Simulation summary

Formula & Space group & Case & Functional & Remark & Result & measured \\
\hline
strontium lead oxide (Sr3Pb5O8) & Cm, No. 8 & - & DFT-PBEsol & - & mean atomic volume 18 Å³/atom & - \\
C4H8N10O8 & P-1, No. 2 & under 3 GPa pressure & HSE06+D3(BJ) & doubtful: the cell isn't fully relaxed & calculated band gap Eg 3.8 eV & - \\
lithium yttrium ruthenium oxide (LiY2RuO6) & P21/c, No. 14 & - & EV93 & - & magnetic moment 0.3 μB per atom & - \\
GeS4Sc5Se & C2/m, No. 12 & (010)-plane biaxial strain: +3.6% & r2SCAN+SOC & - & N(E) within ~0.4 eV of EF 0.247 states/eV per atom & - \\
magnesium cadmium zinc oxide (MgCd2Zn2O5) & I-4m2, No. 119 & (001)-plane biaxial strain: -1.6% & vdW-DF2 & - & calculated band gap Eg 0.7 eV & - \\
intermetallic TiMnRu2 & P4/mmm, No. 123 & - & MACE-MPA-0 (machine-learned potential) & - & c44 115.2 GPa; ν_VRH 0.289; longitudinal acoustic velocity (polycrystalline average) 6.574 km s⁻¹; transverse sound velocity vt of the polycrystalline aggregate 3.579 km s⁻¹; θD^el 492.7 K & - \\
SrAl2O4 (strontium aluminate) & P21/m, No. 11 & - & rigid-ion Morse (force field) & without LO-TO splitting & highest-frequency Γ mode without LO–TO splitting 819 1/cm & - \\
As2In3P & Pm, No. 6 & Pm-type order, 50% pairs of dissimilar atoms & hybrid DFT (HSE06) & - & energy relative to the Pm ordering with 44% unlike pairs 0.763 meV per atom & - \\
WCu8 & I4/mmm & - & HSE12s & - & calculated band gap Eg 0.0 eV & - \\
Sr6SnSiO2 & P4/mmm & - & hybrid DFT (HSE06) & doubtful: it includes the strain energy of another functional's geometry & formation energy -1.5 eV per atom & - \\
NbTaTe8VW & Cm, No. 8 & (100)-plane biaxial strain: +3% & r2SCAN+rVV10 & - & cell length a 27.66 angstrom; cell length b 3.760 angstrom; lattice parameter c 6.493 angstrom; volumetric mass density 7.739 g cm⁻³; avg. NN distance rNN 2.764 angstrom; shortest V–neighbor distance in the first coordination shell 2.759 angstrom & - \\
AgBi2ClS3 & P21/m, No. 11 & (001)-plane biaxial strain: -1% & rSCAN & - & electron effective mass m* 0.33 m_0 & - \\
SSnTe & F-43m, No. 216 & - & DFT-PBEsol & - & bulk modulus 35 GPa & - \\
iron nickel silicide (Fe3Ni4Si) & I4/mmm, No. 139 & - & PBEsol+DMFT & - & calculated band gap Eg 0.0 eV & - \\
intermetallic WFeCo6 & P4/mmm, No. 123 & - & DFT-PBEsol & not the ground state & bulk modulus 279 GPa & - \\
intermetallic FeNi3 & I4/mmm, No. 139 & - & hybrid DFT (HSE06) & - & calculated band gap Eg 0.0 eV & - \\
V5Al2C3 & R-3m & +3% shear strain between [1-100] and [11-20] & SevenNet-l3i5 (machine-learned potential) & - & strain energy per atom 2.178 meV per atom; σ_shear 2.031 GPa & - \\
intermetallic DyPdCu3Au & R3m, No. 160 & - & hybrid DFT (HSE06) & - & calculated band gap Eg 0.0 eV & - \\
sodium gadolinium selenide (NaGdSe2) & R-3m, No. 166 & - & MVS & - & magnetic moment 1.8 μB per atom & - \\
Te & Pm-3m & at 3 GPa & DFT (r2SCAN) & - & mean atomic volume 31 Å³/atom & Te (P3121) at ambient pressure: volume = 33.99 Å³/atom (diffraction) \\
intermetallic V3Ga3Al2 & Pmmm, No. 47 & - & hybrid DFT (HSE06) & - & bulk modulus 144 GPa & - \\
tin lead silicide (Sn4PbSi3) & Amm2, No. 38 & lattice fixed to that of Sn4GeSi3 & DFT (r2SCAN) & - & avg. NN distance rNN 2.529 angstrom; average distance from the Pb site to its 4 nearest neighbors 2.734 angstrom & - \\
Au8Ag3 & C2/m & -3% biaxial strain in the (001) plane & DFT-PBEsol & - & N(E) within ~0.4 eV of EF 0.266 states/eV per atom; strain energy per atom 13.18 meV per atom; average in-plane normal stress (+ tensile, − compressive) -4.018 GPa & - \\
hafnium tantalum molybdenum sulfide (HfTaMoS6) & R3, No. 146 & - & DFT (LDA) & - & magnetic moment 0.0 μB per atom & - \\